{"compound": "smithsonite (ZnCO3)", "space_group": "R-3c", "method": "optB88-vdW", "bulk elastic modulus [GPa]": 125, "experiment": "bulk modulus = 124 GPa (compression equation of state)"}
{"compound": "hcp Sc", "method": "r2SCAN+D3", "bulk elastic modulus [GPa]": 59, "experiment": "bulk modulus = 56.6 GPa (hexagonal)"}
{"compound": "orthorhombic CaGeO3 perovskite", "method": "HSE06+D3", "bulk elastic modulus [GPa]": 213, "experiment": "bulk modulus = 194 GPa (orthorhombic perovskite, single crystal, high-pressure single-crystal X-ray diffraction)"}
{"compound": "olivine Mg2SiO4", "method": "vdW-DF3-opt2", "bulk elastic modulus [GPa]": 124, "experiment": "bulk modulus = 128.6 GPa (forsterite, 298 K, adiabatic)"}
{"compound": "2H-GaS", "method": "HSEsol", "bulk elastic modulus [GPa]": 23, "experiment": "bulk modulus = 37 GPa"}
{"compound": "α-MoSi2", "space_group": "I4/mmm", "method": "LAK", "bulk elastic modulus [GPa]": 215, "experiment": "bulk modulus = 210 GPa"}
{"compound": "rock-salt NaBr", "space_group": "Fm-3m", "method": "r2SCAN+rVV10, Reuss's bound at 300 K", "bulk elastic modulus [GPa]": 21, "experiment": "bulk modulus = 19.9 GPa (NaCl structure, 298 K, adiabatic)"}
{"compound": "CsCl-type RuAl", "method": "r2SCAN+D4", "bulk elastic modulus [GPa]": 227, "experiment": "bulk modulus = 208 GPa (polycrystal, experimental column of Table 8)"}
{"compound": "MgO", "space_group": "Fm-3m", "method": "r2SCAN, Reuss's bound at 300 K", "bulk elastic modulus [GPa]": 158, "experiment": "bulk modulus = 160 GPa (periclase, single crystal, 298 K, adiabatic)"}
{"compound": "alpha-quartz-type GaAsO4", "method": "r²SCAN", "bulk elastic modulus [GPa]": 36}
{"compound": "dwornikite (NiSO4·H2O)", "method": "HSE", "bulk elastic modulus [GPa]": 64, "experiment": "bulk modulus = 60 GPa (monoclinic kieserite type (alpha), high-pressure crystallography)"}
{"compound": "chalcopyrite CuAlS2", "space_group": "I-42d", "method": "r2SCAN, Reuss's bound at 300 K", "bulk elastic modulus [GPa]": 85, "experiment": "bulk modulus = 94 GPa (chalcopyrite)"}